cubic LiPb2Sn (space group Fm-3m) was studied in GGA-PBEsol, where its theoretical band gap equals 0.00 eV.
rhombohedral PbCdSe2 (space group R-3m) was studied in PBE0@PBE, where its theoretical band gap equals 1.33 eV.
Within HSE06@PBE, zinc-blende CdTe (space group F-43m) (+0.5% biaxial strain in the (001) plane) is found to have a theoretical band gap of 1.39 eV. When unstrained CdTe (β, F-43m) is measured, the band gap is 1.44 eV (300 K).
B3 zinc(II) oxide (under biaxial strain of +3% in the (111) plane, other dimensions fixed) was studied in HSE06@PBE, where its theoretical band gap equals 2.27 eV. In experiments on unstrained ZnO (zinc blende, F-43m), the band gap is 3.27 eV.
rock salt strontium selenide (biaxially strained by -3.6% in the (001) plane) was studied in HSE, where its theoretical band gap equals 2.83 eV. As measured, unstrained SrSe (NaCl structure, Fm-3m) has a band gap of 3.81 eV (2 K, indirect, X-Gamma).
tetragonal Li2GeN2 (space group I4/mmm) was studied in GGA-PBEsol, where its theoretical band gap equals 1.10 eV.
cubic SrF2 (space group Fm-3m) (-0.75% biaxial strain in the (110) plane) was studied in GW (G₀W₀@PBEsol), where its theoretical band gap equals 10.26 eV.
Within GW (G₀W₀@PBE), GaAl3Sb4 (space group P-4m2) is found to have a theoretical band gap of 1.32 eV.
dolomite CaMgC2O6 (space group R-3) was studied in PBE0@PBE, where its theoretical band gap equals 8.06 eV.
Zn2SeTe (space group P-4m2) (at 6 GPa) was studied in AM05, where its theoretical band gap equals 1.20 eV. When ZnSe0.5Te0.5 (alloy, F-43m) at ambient pressure is measured, the band gap is 2.12 eV.
Within LDA, BeZnS2 (space group P3m1) is found to have a theoretical band gap of 2.88 eV.
tetragonal potassium tetrafluorobromate(III) (space group I4/mcm) was studied in GGA-PBEsol, where its theoretical band gap equals 3.22 eV.
tetragonal Zn3S2Se (space group I-4m2) was studied in PBE0@PBE, where its theoretical band gap equals 3.66 eV.
Within LDA, cubic sodium hydride (space group Fm-3m) is found to have a theoretical band gap of 3.56 eV.
RbKTe (space group F-43m) was studied in HSE06@PBE, where its theoretical band gap equals 2.79 eV.
Within GLLB-SC, tetragonal LiBGeO4 (space group I-4) (under an applied pressure of 6 GPa) is found to have a theoretical band gap of 8.09 eV.
Within PBEsol+SOC, tetragonal LaRuSi3 (space group I4mm) is found to have a theoretical band gap of 0.00 eV. Measurements on it find a band gap of 0 eV (a metal, no gap).
Within GGA-PBEsol, wurtzite zinc(II) sulfide (space group P6_3mc) (biaxially strained by -0.8% in the (0001) plane) is found to have a theoretical band gap of 2.16 eV. In the lab, unstrained ZnS (2H, P63mc) shows a band gap of 3.91 eV (2 K, gap at Gamma).
cubic ordered K0.75Li0.25Br (space group Pm-3m) was studied in PBE0@PBE, where its theoretical band gap equals 5.96 eV.
trigonal CaCd2P2 (space group P-3m1) was studied in PBE0@PBE, where its theoretical band gap equals 2.34 eV. In experiments on it, the band gap is 1.58 eV (powder, photoluminescence).
Within GGA-PBEsol, trigonal CaAl2Si2 (space group P-3m1) is found to have a theoretical band gap of 0.00 eV. In experiments on CaAl2Si2 (P-3m1), the band gap is 0 eV (CaAl2Si2 type, a metal, no gap).
Within r²SCAN, tetragonal YGaN2 (space group P-4m2) (under biaxial strain of -3% in the (001) plane, other dimensions fixed) is found to have a theoretical band gap of 0.95 eV.
GaAlAs2 (space group P-4m2) was studied in GGA-PBEsol, where its theoretical band gap equals 1.06 eV.
rock salt lead(II) selenide was studied in GW (G₀W₀@PBE), where its theoretical band gap equals 0.61 eV. Experiment gives PbSe (Fm-3m) a band gap of 0.26 eV (NaCl type, at L).